DFT (r2SCAN) run on Zn5Hg2S4Se3 in No. 8 finished: cell length a = 6.881 Å, lattice parameter b = 3.973 Å, c = 23.30 Å
DFT (PBEsol) run on ordered RbO2I0.5Cl0.5 in No. 12 finished: effective mass of electrons = 0.99 mₑ
AM05 run on Pt3PdSi4 in No. 6 (remark: doubtful: it includes the strain energy of another functional's geometry) finished: E_f = -0.73 eV/atom
DFT (r2SCAN) run on InAu5Cu3 in No. 44 finished: K_0 = 138 GPa
PET-OMat-S (machine-learned potential) run on Al5Cu2CoRu(010) slab in No. 44, 12.3 Å film finished: surface energy γ = 1.05 J/m2
DFT (PBEsol) run on ScCo2Sn in P4/mmm finished: elastic constant C13 = 122.3 GPa, elastic constant C33 = 202.7 GPa, elastic constant C44 = 73.46 GPa, largest local spin magnetic moment μ_spin = 0.519 Bohr magnetons, polycrystalline Poisson's ratio ν (Hill average) = 0.305, longitudinal wave speed c_L in a polycrystal = 5.396 km s⁻¹ [measured: ScCo2Sn (Fm-3m): ordered moment 0.55 μB (for Co, magnetization at 5 K)]
DFT-LDA run on MoSTe in No. 187, neutral vacancy on the S sublattice, 54-atom cell, from the pure elements (remark: doubtful: it includes the strain energy of another functional's geometry) finished: ΔE_f = 3.88 eV
HISS run on Y4SnC2Bi(11-20) slab in No. 187, 9.0 Å film finished: average DOS within approximately ±0.2 eV of the Fermi level = 0.263 states/eV per atom
vdW-DF3-opt2 run on InSc2S in No. 160 finished: volume = 20.6 A^3/atom
r2SCAN+rVV10 run on ordered In0.5Ga0.5P0.5Sb0.5 in No. 156 finished: calculated band gap = 0.00 eV
DFT (r2SCAN) run on Sr2Rh3Zn in R-3m, neutral Rh vacancy, 24-atom cell finished: mean radial shift ⟨Δr⟩ of the defect's first neighbours (negative if inward) = 0.023 Å, largest displacement magnitude among host-lattice atoms = 0.127 Å
vdW-DF-cx run on TaKO3 in No. 221, substitutional Rh on the Ta site, 1 in 8 finished: net spin magnetic moment per cell = 2 Bohr magnetons, largest local spin magnetic moment μ_spin = 0.861 Bohr magnetons
r2SCAN+rVV10 run on Co3ZrSc2 in No. 164, neutral vacancy on the Sc sublattice (site 1 of 3), 36-atom cell finished: average DOS within approximately ±0.4 eV of the Fermi level = 0.525 states/eV per atom, spin polarization near the Fermi level = -1.58 %, net spin magnetic moment per cell = 7.033 Bohr magnetons, largest local spin magnetic moment μ_spin = 1.176 Bohr magnetons
rev-vdW-DF2 run on Al2Ti in No. 194 finished: average DOS within approximately ±0.4 eV of the Fermi level = 0.508 states/eV per atom
PBEsol+D3 run on LaH2I in P-3m1 finished: volume = 19.6 A^3/atom
r2SCAN+D3(BJ) run on HfSeH2 in No. 166, neutral Li in an interstitial position, 32-atom cell, from the pure elements finished: ΔE_f = -1.39 eV
hybrid DFT (HSE06) run on V2GaC in P63/mmc, Y substituting for V, 6.25% Y finished: average DOS within approximately ±0.4 eV of the Fermi level = 0.392 states/eV per atom
DFT (r2SCAN) run on L12 Fe3Ga in Pm-3m, Sc substituting for Ga, 1 in 8 finished: average DOS within approximately ±0.4 eV of the Fermi level = 0.474 states/eV per atom, spin polarization near the Fermi level = -49.86 %, net spin magnetic moment per cell = 57.27 Bohr magnetons, largest local spin magnetic moment μ_spin = 2.557 Bohr magnetons
MACE-MPA-0 (machine-learned potential) run on PdCuAsO in P4/nmm (remark: without LO-TO splitting) finished: highest Γ-point phonon frequency = 449 cm⁻¹
DFT-LDA run on Ga5NiSc6(010) slab in No. 65, 6.9 Å film finished: average DOS within approximately ±0.2 eV of the Fermi level = 0.945 states/eV per atom
DFT (PBEsol) run on Al4Cu3(11-20) slab in No. 160, 5.5 Å film (remark: doubtful: the cells may differ in a second way, such as a distortion that only some of them made, so their differences needn't come from the stated change) finished: work function = 4.27 eV
DFT (PBEsol) run on Sc4C2F3, substitutional P on the C site in a sheet, 1 in 8 (remark: doubtful) finished: work function = 3.83 eV
DFT (PBEsol) run on Pr2O2Te in I4/mmm, (100) surface, 5.9 Å film finished: surface energy γ = 1.14 J/m2
HSE03 run on In2CuNiPd in No. 156, substitutional Ag on the Pd site (next to 4 Cu, 4 In and 3 Ni), 16.7% Ag finished: average DOS within approximately ±0.4 eV of the Fermi level = 0.379 states/eV per atom